Simulation summary

PBEsol run on AlSb (R-3m), at 2 GPa finished: volume = 21.6 Å³/atom; vs lab value: AlSb (F-43m) at ambient pressure: volume = 28.86 Å³/atom (diffraction)
SevenNet-0 (machine-learned potential) run on rhombohedral silver tantalate (R-3c), uniaxially strained by +4.5% along [1-100] finished: volume = 12.6 Å³/atom; vs lab value: unstrained AgTaO3 (R3c): volume = 12.10 Å³/atom (diffraction)
PET-OMat-S (machine-learned potential) run on monoclinic SiGe (C2/m) finished: volume = 22.0 Å³/atom
PBEsol run on wurtzite CdTe (P63mc) finished: volume = 34.3 Å³/atom; vs lab value: CdTe (F-43m): volume = 34.01 Å³/atom (diffraction)